With phonons alone in PBEsol, at 300 K, we obtain for Hf2NiP (Amm2) a mean free path of electrons at 300 K of 3.0 nm. With PBEsol, we obtain for PON (phosphorus oxynitride) (Cc) a formation energy of -1.22 eV/atom. In experiments on PON (alloy, I-42d), the formation enthalpy is -371.7 kJ/mol (298 K, high-temperature solution calorimetry in sodium molybdate melt). With r2SCAN+rVV10, we obtain for NaHgSb (P63/mmc) a magnetic moment of 0.00 μB/atom. Calculations on TiRuB (P-62m) with r2SCAN yield a density of 7.71 g/cm³, a cohesive energy of 6.55 eV/atom and a states at Fermi level of 0.29 per eV per atom. With r2SCAN+rVV10, we obtain for RbNa2Nb3O9 (Pmc21) a density of 4.86 g/cm³, an energy above competing phases of 18 meV/atom and a cohesive energy of 6.03 eV/atom. With r2SCAN, we obtain for MgCoN (P-6m2) a formation energy of -0.34 eV/atom. Calculations on RbHg2AsBr2 (Amm2) with r2SCAN+rVV10 yield a computed least direct gap of 0.85 eV. Calculations on CaNH (calcium imide) (R3m) with r2SCAN, static, by perturbation theory yield a powder-averaged static d of 3.50 pm/V and a largest static d for like polarisations of 4.50 pm/V.